Simulation summary

barium titanium oxide (#87) / r²SCAN / V/N 15.3 A^3/atom; vs experiment: BaTiO3 (R3m): volume = 12.83 Å³/atom (diffraction)
BiGaPd₃S₂ (#166), biaxial ε_∥ = +1.5%, (10-10) plane / SevenNet-l3i5 (machine-learned potential) / V/N 19.4 A^3/atom
Ga₂In₄NSb₅ (#156) / r²SCAN / V/N 29.7 A^3/atom
Al₃B₅N₈ (#25), P = 1 GPa / GLLB-SC (remark: doubtful) / hole eff. mass (directional harmonic avg.) 1.127 mₑ
rock-salt KBr (Fm-3m) / PET-OMAD-S (machine-learned potential) / V/N 35.1 A^3/atom; vs experiment: volume = 35.94 Å³/atom (diffraction)
spinel manganese dioxide / CHGNet 0.3.0 (machine-learned potential) (remark: not the ground state) / longitudinal acoustic velocity (polycrystalline average) 5.358 km s⁻¹ / transverse sound velocity v_t of the polycrystalline aggregate 3.079 km s⁻¹ / Debye characteristic temperature from elastic data 447.7 K
SnCd2F6 (Cmmm) / GGA-PBE / transverse sound velocity v_t of the polycrystalline aggregate 1.883 km s⁻¹ / Debye characteristic temperature from elastic data 257.5 K
TaAlCa₂O₆ (#123) / GGA-PBE (remark: doubtful: it includes the strain energy of another functional's geometry) / formation energy per atom -3.00 eV/atom